First-principles data

2H-NbLiS2 (space group No. 194)
functional: rev-vdW-DF2
volume: 15.7 Å³ per atom
expt.: volume 15.49 Å³/atom (diffraction)

CrInTl2I6 (space group No. 148)
functional: HSE06
calculated least direct gap: 1.11 eV

Cs3GeI3Br2 (space group Amm2)
functional: at 0 K, r²SCAN
largest clamped Pockels coefficient r: 31.25 pm/V
largest clamped n³r: 206.0 pm/V
largest clamped n³r over the permittivity along the field: 24.71 pm/V

AsTeI (space group No. 62)
functional: HSE06
calculated band gap: 1.20 eV

Na3AlF6 (space group Fm-3m)
functional: r²SCAN
electronic permittivity: 1.82

Nb2InS4 (space group No. 166)
functional: r²SCAN+rVV10
net moment: 0.00 μB per atom

AuKTe (space group No. 51)
functional: r²SCAN
remark: without LO-TO splitting
top optical phonon: 194 cm⁻¹

PbCs2Cl2F2 (space group No. 139)
functional: r²SCAN+rVV10
net moment: 0.00 μB per atom

lithium orthotellurate (space group No. 148)
functional: r²SCAN, of the electrons alone, at long wavelengths
birefringence: 0.003
refractive index: 1.710

MgBi2I2 (space group No. 164)
functional: r²SCAN+rVV10
density: 6.35 g/cm³
energy above competing phases: 40 meV/atom
cohesive energy: 2.66 eV/atom

Al3Tl4Ge3O12Cl (space group No. 218)
functional: r²SCAN
volume: 19.2 Å³ per atom

AuInCl4 (space group C2/c)
functional: r²SCAN+rVV10
static permittivity: 5.8

rocksalt stannous telluride
functional: r²SCAN+rVV10
density: 6.45 g/cm³
energy above competing phases: -39 meV/atom
cohesive energy: 3.27 eV/atom
expt.: density 6.45 g/cm³ (298 K), cohesive energy 568 kJ/mol (heats of formation)

Na2CoS2 (space group Ibam)
functional: r²SCAN
largest atomic moment: 2.18 μB
magnetisation: 0.00 T
lead of parallel spins over the best other order: -125 meV per magnetic atom

CaCu5-type SrCu5 (space group P6/mmm)
functional: r²SCAN
energy of formation: -0.05 eV per atom

NiLa2Ge2 (space group No. 12)
functional: r²SCAN
volume: 22.9 Å³ per atom